DFT results

Al1 Cu2 Ga1 S2 Se2 in C2 by PBEsol -> cell volume per atom 20 A^3/atom
Cu1 Ta3 Zn2 in P4/mmm by MACE-MPA-0 (machine-learned potential) -> cell volume per atom 16 A^3/atom
moganite (SiO₂), (100) biaxial strain, ε = +3% by HSE12s (remark: doubtful) -> cell volume per atom 14 A^3/atom [lab value: unstrained SiO2 (C2/c): volume 12.67 Å³/atom (298 K, diffraction)]
Ag1 Mg2 Ni1 in Fm-3m by BLYP -> cell volume per atom 17 A^3/atom
Co1 Ge3 Pt2 Ti3 in R32 by PBEsol -> cell volume per atom 14 A^3/atom
In3 Sc1 Te6 in R3 by SevenNet-l3i5 (machine-learned potential) -> cell volume per atom 33 A^3/atom
As2 Ga2 In3 P3 in Imm2 by BEEF-vdW -> cell volume per atom 26 A^3/atom
Bi2 Ga3 In1 P2 in Pm by PBEsol -> cell volume per atom 26 A^3/atom